Computed values

At the DFT (PBE) level, Hf2ZrNbO8 in #25 (-1.5% strain applied along the [100] axis) shows a maximum first-shell bond length around niobium of 2.054 Å and a mean transverse strain ε_trans of 0.537 %.
At the DFT-LDA level, Al3As2Sb in #8 shows an atomic volume of 25 Å^3/atom.
At the DFT (PBEsol) level, NaPt3Al in #191 (remark: doubtful: it includes the strain energy of another functional's geometry) shows an E_form of -0.5 eV/atom.
At the DFT-LDA level, PtNiGeSi in #6 shows an E_form of -0.6 eV/atom.
At the DFT (PBE) level, AlSb in #216 shows a polycrystalline Poisson's ratio ν (Hill average) of 0.257, an empirical Vickers hardness estimate of 4.342 GPa, a polycrystalline longitudinal sound velocity of 4.638 km/s, a polycrystalline transverse sound velocity of 2.654 km/s and a Debye temperature from elastic constants of 281.8 K. In experiments on it, the Poisson's ratio is 0.268 (isotropic average of measured elastic constants), the Knoop hardness is 413 kgf/mm² (zincblende, 300 K), the longitudinal speed of sound is 4.85 km/s (298 K), the transverse speed of sound is 2.84 km/s and the Debye temperature is 295.4 K (zincblende, from elastic constants, referred to 0 K).
At the DFT (PBEsol) level, Na2NiO2 in I4/mmm (remark: not the ground state) shows a lowest optical-branch frequency at the BZ center (negative for an imaginary mode) of 136.2 cm-1.
At the DFT (PBE) level, A15 V3Si in #223 shows an average DOS within approximately ±0.2 eV of the Fermi level of 1.532 states/eV per atom.
At the DFT (PBEsol) level, beta-NaFeO2-type MgSiN2 (biaxially strained by +2% in the (010) plane) shows a maximum first-shell bond length around magnesium of 2.148 Å and a strain along the (010) plane normal of -1.614 %.
At the DFT (PBEsol) level, SrCaTi2O6 in #25 shows an atomic volume of 12 Å^3/atom.
According to LAK, Sn2HfTiO6 in #38 ([001] axis strained by +2.4%, remaining dimensions unchanged) has a calculated smallest direct gap of 2.402 eV.
At the rVV10 level, HfTi2VSi8 in #6 shows a calculated band gap of 0.0 eV.
According to TPSS, a 2D slab of WMo2S6 (both in-plane lattice constants changed by +1.2%) has an E_vac − E_VBM of 5.8 eV.
At the DFT (PBEsol) level, MnCo2 in #164 (-1% strain applied along the [1-100] axis) shows an average DOS within approximately ±0.2 eV of the Fermi level of 1.535 states/eV per atom, a mean carrier speed at the Fermi energy of 2.861 10⁵ m/s, a total energy per atom referenced to zero strain of 1.420 meV atom⁻¹ and a uniaxial stress (tension positive) of -4.541 GPa.
At the PBE0 level, rutile TiO2 (biaxially strained by -0.5% in the (001) plane) shows a calculated smallest direct gap of 4.087 eV. Experimentally, unstrained TiO2 (rutile, P42/mnm) has a smallest direct gap of 3.2 eV.
At the RPBE level, TaSiC2 in #160 shows an average DOS within approximately ±0.2 eV of the Fermi level of 0.390 states/eV per atom and a mean carrier speed at the Fermi energy of 3.611 10⁵ m/s.
According to DFT (PBE), Na4MgTe2Cl2 in #139 ([110] axis strained by -2.25%, remaining dimensions unchanged) has a mean distance to the closest neighbouring atom of 2.779 Å, a shortest Cl nearest-neighbour distance of 2.591 Å and a maximum first-shell bond length around chlorine of 2.955 Å.
At the DFT (PBE) level, NaInO2 in R-3m (+0.8% biaxial strain in the (0001) plane) shows an a of 3.312 Å, a unit-cell edge length c of 16.53 Å, a density of 5.386 g/cm³, a mean distance to the closest neighbouring atom of 2.303 Å, a shortest O nearest-neighbour distance of 2.244 Å and a maximum first-shell bond length around oxygen of 2.481 Å. In the lab, unstrained NaInO2 (rhombohedral delafossite, R-3m) shows a = 3.235 Å (hexagonal setting).
According to mBJ, MgZnTe2 in #156 has a calculated smallest direct gap of 2.477 eV.
At the DFT (PBE) level, InAlPSb in #160 shows an elastic stiffness constant C44 of 25.08 GPa, a polycrystalline Poisson's ratio ν (Hill average) of 0.267, an empirical Vickers hardness estimate of 4.406 GPa, a polycrystalline longitudinal sound velocity of 4.601 km/s, a polycrystalline transverse sound velocity of 2.593 km/s and a Debye temperature from elastic constants of 282.2 K.
According to DFT (PBE), PdNiGe2 in P21/m (+4.5% biaxial strain in the (010) plane) has an average DOS within approximately ±0.2 eV of the Fermi level of 0.369 states/eV per atom, a total energy per atom referenced to zero strain of 15.31 meV atom⁻¹ and an avg. in-plane stress (+ = tension) of 3.778 GPa.
At the DFT (PBE) level, HfZrGe2O8 in P2 (+1% biaxial strain in the (100) plane) shows a calculated band gap of 2.9 eV.
At the SevenNet-l3i5 (machine-learned potential) level, AuCuPdSn in P3m1 shows an elastic stiffness constant C11 of 88.14 GPa, an elastic stiffness constant C12 of 109.2 GPa, an elastic stiffness constant C13 of 69.90 GPa, an elastic stiffness constant C33 of 157.2 GPa and an elastic stiffness constant C44 of 20.34 GPa.
At the SevenNet-0 (machine-learned potential) level, MgZnSe2 in #115 shows an atomic volume of 25 Å^3/atom.
According to DFT (PBE), Cd3Pb3S5Se in #156 has a hole conductivity effective mass (directional harmonic mean) of 1.290 m_e.
According to DFT (PBEsol), InSb-I (biaxially strained by +3% in the (001) plane) has an atomic volume of 35 Å^3/atom. Experimentally, unstrained InSb (F-43m) has a volume of 33.85 Å³/atom (diffraction).
At the PET-OMat-S (machine-learned potential) level, In7P4As3 in R3m shows an E_form of -0.2 eV/atom.
According to PET-OMat-S+D3(BJ) (machine-learned potential), TiSnS3Se in P3m1 (-3% biaxial strain in the (0001) plane) has a total energy per atom referenced to zero strain of 18.64 meV atom⁻¹ and an avg. in-plane stress (+ = tension) of -4.852 GPa.
At the PET-OMat-S (machine-learned potential) level, LaEuP2O8 in I-4m2 (+1% biaxial strain in the (110) plane) shows an atomic volume of 14 Å^3/atom.
At the GFN1-xTB (tight binding) level, GeSi7C7Sn in #156 (remark: without LO-TO splitting) shows a highest optical phonon frequency at Γ of 855 cm-1.
At the PET-OMat-S (machine-learned potential) level, InGaAl2Sb4 in Pm shows a bulk modulus of 44 GPa.
According to PBE+U, CuGaOS in #156 has an average DOS within approximately ±0.2 eV of the Fermi level of 0.296 states/eV per atom and a mean carrier speed at the Fermi energy of 3.642 10⁵ m/s.
According to r2SCAN meta-GGA, a sheet of ZrSeTe has an electron affinity of 4.9 eV.